Compound & Symmetry & Case & Method & Result & experiment \\
\hline
Cs2LiRhF6 & P-3m1, No. 164 & - & DFT-HSE06 & computed direct gap E_g,dir 4.800 eV & - \\
LiSb3O4F2 & Amm2, No. 38 & - & DFT-HSE06 & computed direct gap E_g,dir 3.723 eV & - \\
ZnSnP2 & Aem2 & - & GW (G0W0 from PBEsol) & computed direct gap E_g,dir 1.059 eV & ZnSnP2 (I-42d): band gap = 1.67 eV (295 K, band-to-band photoluminescence) \\
AcInOTe2 & P4/nmm, No. 129 & - & DFT-HSE06 & computed direct gap E_g,dir 1.042 eV; orientationally averaged effective hole mass (harmonic average) 0.394 mₑ & - \\
Mg2Cd4Se2S3Te & Cm, No. 8 & - & PBE0-1/3 & computed direct gap E_g,dir 3.033 eV & - \\
CuHfNS & R-3m, No. 166 & - & DFT-HSE06 & computed direct gap E_g,dir 2.868 eV & - \\
C20H17N3O3 & P1, No. 1 & at 0.5 GPa & DD-PBE0 & computed direct gap E_g,dir 5.355 eV & - \\
C11H13ClN2O & P-1, No. 2 & +1% uniaxial strain along [100] & HSE06+D3 & computed direct gap E_g,dir 4.194 eV & - \\
Rb2ScSbTe4 & P2/m, No. 10 & - & DD-r2SCANH & computed direct gap E_g,dir 1.776 eV & - \\
CuAlTe2 & I-42d, No. 122 & +1.6% uniaxial strain along [100], other dimensions held & DFT-HSE06 & computed direct gap E_g,dir 2.128 eV; strain energy E_s 1.384 meV atom⁻¹; uniaxial stress (tension positive) 1.081 GPa & unstrained CuAlTe2 (chalcopyrite, I-42d): band gap = 2.06 eV (300 K) \\
Ca3SiO & Imma, No. 74 & +1% uniaxial strain along [010] & LAK & computed direct gap E_g,dir 0.413 eV & unstrained Ca3SiO (Imma): band gap = 0.87 eV (powder, diffuse reflectance) \\
SrCaAs4O8 & Cm & - & SCAN+rVV10 & computed direct gap E_g,dir 3.914 eV & - \\